First-principles data

| formula | space group | case | experiment | functional | remark | result |
|---|---|---|---|---|---|---|
| SrSiSb₂ | No. 156 | - | - | MACE-MPA-0 (machine-learned potential) | doubtful: it relaxed to a cell whose proportions differ from the given one's by over 8% | lowest optical phonon at the zone centre (negative if imaginary) 12.22 cm⁻¹ |
| PdCuAuSn | No. 25 | (100) plane strained biaxially by -3.6% | - | DFT (r2SCAN) | - | volume 16 Å³/atom |
| NbNi3 | Pmmn | - | - | RPBE | - | density of states within about 0.2 eV of the Fermi level 0.645 states/eV per atom |
| SrTi₂ZrO₆ | No. 123 | - | - | SevenNet-l3i5 (machine-learned potential) | - | volume 12 Å³/atom |
| germanium monoselenide | - | freestanding sheet, under an in-plane biaxial strain of +3% | - | PW91 | - | hole mass (harmonic mean over directions) 0.395 m_e |
| Ni2InBi | Pmn21 | +3.6% uniaxial strain along [010], other dimensions held | - | DFT (r2SCAN) | - | density of states within about 0.2 eV of the Fermi level 0.599 states/eV per atom |
| MoAg | Cmmm | +2.4% uniaxial strain along [100] | - | DFT (PBEsol) | - | lowest optical phonon at the zone centre (negative if imaginary) 97.32 cm⁻¹ |
| GeO2 | C2 | - | GeO2 (P42/mnm): volume = 9.23 Å³/atom (diffraction) | rigid-ion Morse (force field) | - | volume 22 Å³/atom |
| PtPdSi | No. 216 | (001) plane strained biaxially by -1.5% | - | DFT (PBE) | doubtful | energy relative to the unstrained cell 0.143 meV/atom |
| ZrTiO4 | Cmmm | +2% uniaxial strain along [100] | - | LAK | - | volume 12 Å³/atom |
| P2Te | P4/nmm | - | - | rev-vdW-DF2 | - | density 4.808 g/cm³; mean distance to the nearest neighbour 2.411 Å; lattice constant a 3.746 Å; lattice constant c 9.330 Å; mean distance from the P site to its 14 nearest neighbours 3.295 Å |
| InAl2As3 | P3m1 | - | - | DFT (PBEsol) | - | hole mass (harmonic mean over directions) 0.184 m_e |
| MnFePtPd | No. 47 | at the lattice parameters of MnFePtNi | - | DFT (PBE) | - | density of states within about 0.2 eV of the Fermi level 1.026 states/eV per atom; mean Fermi velocity 3.280 10⁵ m/s; spin polarisation near the Fermi level -43.61 %; largest spin moment on one atom 3.429 μB |
| In₅GaSe₆ | - | freestanding sheet, under an in-plane biaxial strain of +1% | - | PET-OMat-S+D3(BJ) (machine-learned potential) | - | energy relative to the unstrained cell 1.452 meV/atom; mean in-plane stress, positive in tension 0.661 N/m |
| TiFe₅Co₆ | No. 10 | - | - | MACE-MPA-0 (machine-learned potential) | - | volume 12 Å³/atom |
| Sc3Ga2N5 | I4/mmm | +3% biaxial strain in the (100) plane, other dimensions held | - | DFT (PBEsol) | - | energy relative to the unstrained cell 29.33 meV/atom; mean in-plane stress, positive in tension 14.12 GPa |
| trisilicon tetranitride | No. 227 | at the lattice parameters of Ge₃N₄ | Si3N4 (amorphous): electron mass = 0.5 m_e (film, approximate value) | DFT (PBEsol) | - | electron effective mass 0.39 m_e |
| ordered Hf₀.₅Zr₀.₅O₂ | No. 166 | - | - | vdW-DF-cx | - | energy relative to the I41/a structure 23.50 meV/atom |
| Mg2GeSiO6 | R3 | +1% biaxial strain in the (0001) plane, other dimensions held | - | DFT (r2SCAN) | - | hole mass (harmonic mean over directions) 2.371 m_e |
| ordered AlAs₀.₅Sb₀.₅ | No. 156 | - | - | PBE+D3(BJ) | - | hole mass (harmonic mean over directions) 0.233 m_e; shear modulus (Hill average) 33.67 GPa; Young's modulus (Hill average) 85.19 GPa; elastic constant C11 109.6 GPa; elastic constant C12 40.30 GPa |
| A-type lutetium(III) oxide | - | +1.6% uniaxial deformation along [0001] | unstrained Lu2O3 (Ia-3): band gap = 5.5 eV | DFT (PBEsol) | - | calculated band gap 3.7 eV |
| In₂AlNAs₂ | No. 119 | - | - | PET-MAD-S 1.6 (machine-learned potential) | - | volume 22 Å³/atom |
| AlBN2 | P-6m2 | at 3 GPa | - | PET-MAD-S 1.6+D3(BJ) (machine-learned potential) | - | volume 12 Å³/atom |
| ordered Al₀.₅In₀.₅N | No. 10 | ordering with P2/m symmetry, 67% of pairs unlike | - | DFT (PBEsol) | - | formation energy -0.4 eV/atom |